Simulation summary

| crystal | symmetry | case | theory | remark | result | experimental value |
|---|---|---|---|---|---|---|
| wurtzite TeZn | - | - | DD-RSH-CAM | - | calculated smallest direct gap 2.479 eV | TeZn (P63mc): band gap 2.3 eV (nanostructure, micro-photoluminescence of single nanowires at room temperature) |
| GaSb3Se3Te3 | Pm | - | BEEF-vdW | doubtful: the gap is so narrow that the bands may be crossed or inverted | calculated smallest direct gap 0.451 eV | - |
| wurtzite CdTe | P63mc | +1% uniaxial strain along [0001], other dimensions held | DFT-HSE06 | - | calculated smallest direct gap 1.484 eV; energy relative to the unstrained cell 0.753 meV/atom; uniaxial stress, positive in tension 0.677 GPa | CdTe (P63mc): band gap 1.47 eV (film, UV-Vis absorption) |
| tetragonal AsO4Sb | I41md | in the unit cell of RuAsO4 | DFT-HSE06 | - | calculated smallest direct gap 3.279 eV | - |
| HfRuIrAl | F-43m | - | HSEsol | - | calculated smallest direct gap 0.636 eV | - |
| rhombohedral HfO6Sc2Sr | R3 | - | DFT-HSE06 | - | calculated smallest direct gap 6.415 eV | - |
| YZnAsO | P4/nmm | on the lattice of YZnPO | DFT-HSE06 | - | calculated smallest direct gap 1.887 eV | unstrained YZnAsO (P4/nmm): band gap 1.9 eV (optical) |
| AlClBr2 | P1 | - | rVV10 | doubtful: it relaxed to a cell whose proportions differ from the given one's by over 8% | calculated smallest direct gap 3.637 eV | - |